Ga3Al3N4As2 (space group Pmm2), -1% uniaxial strain along [010] / PET-MAD-S 1.6 (machine-learned potential) / volume: 14.0 Å³/atom
orthorhombic SnWO5 (space group Pmn21, #31), at 6 GPa / GGA-PBEsol / volume: 13.6 Å³/atom
monoclinic Ga5AlAs6 (space group Cm, #8), -0.8% uniaxial strain along [001] / GGA-PBEsol / volume: 22.9 Å³/atom
trigonal InAuSb2 (space group P3m1, #156) / PBE+D3(BJ) / volume: 31.8 Å³/atom
Ge2Ga2Te5 (space group P-3m1) / rev-vdW-DF2 / volume: 27.2 Å³/atom
TiTaSiGe (space group Pmmm), +1.5% biaxial strain in the (001) plane / PET-OMat-S (machine-learned potential) / volume: 16.1 Å³/atom
monoclinic Li2Cu3F6 (space group C2/m, #12) / GGA-PBE / volume: 12.6 Å³/atom
orthorhombic HfGe3O8 (space group Immm, #71) / GGA-PBE / volume: 10.6 Å³/atom
hexagonal AlB3N3P (space group P-6m2, #187) / rev-vdW-DF2 / volume: 13.2 Å³/atom
HfZrGe2O8 (space group I-4m2), -1.5% biaxial strain in the (001) plane / GGA-PBEsol / volume: 11.4 Å³/atom
B1 silver(I) chloride, +1% biaxial strain in the (001) plane / r2SCAN+D3(BJ) / volume: 21.0 Å³/atom; vs experiment: unstrained AgCl (Fm-3m): volume 21.33 Å³/atom (diffraction)
orthorhombic PtNiSi2 (space group Pmn21, #31), Pm order with 100% unlike pairs / GGA-PBE / volume: 13.9 Å³/atom
InAl2F9 (space group P4/mmm), at 1.5 GPa / GGA-PBEsol / volume: 13.8 Å³/atom
Ge3Sn (space group P3m1) / PET-OMAD-S (machine-learned potential) / volume: 25.7 Å³/atom
hexagonal Ti6GaSb (space group P-6m2, #187), at 10 GPa / r²SCAN / volume: 15.9 Å³/atom
rhombohedral PbSnPBi (space group R3m, #160) / AM05 / volume: 33.7 Å³/atom
cubic Laves phase LaNi2, -3% biaxial strain in the (001) plane / GGA-PBEsol / volume: 15.4 Å³/atom; vs experiment: unstrained LaNi2 (Fd-3m): volume 16.29 Å³/atom (diffraction)
wurtzite indium(III) nitride, -0.5% uniaxial strain along [0001] / GFN1-xTB (tight binding) / volume: 17.4 Å³/atom; vs experiment: unstrained InN (P63mc): volume 15.39 Å³/atom (diffraction)
zinc blende indium(III) phosphide (space group F-43m, #216), -1.2% biaxial strain in the (001) plane / GFN1-xTB (tight binding) / volume: 26.4 Å³/atom; vs experiment: unstrained InP (F-43m): volume 25.03 Å³/atom (diffraction)
cubic nickel (space group Fm-3m, #225) / DFT-LDA / volume: 10.0 Å³/atom; vs experiment: volume 10.94 Å³/atom (diffraction)
orthorhombic W3Ag (space group Cmmm, #65), at 4.5 GPa / PET-OMat-S (machine-learned potential) / volume: 16.2 Å³/atom
CdTiN2 (space group R-3m), -0.8% biaxial strain in the (0001) plane / PET-OMat-S (machine-learned potential) / volume: 11.5 Å³/atom
cubic calcium zirconium oxide / GGA-PBEsol / volume: 13.8 Å³/atom; vs experiment: volume 12.99 Å³/atom (diffraction)
orthorhombic Nb3MoO8 (space group Cmmm, #65) / PET-OMat-S (machine-learned potential) / volume: 12.4 Å³/atom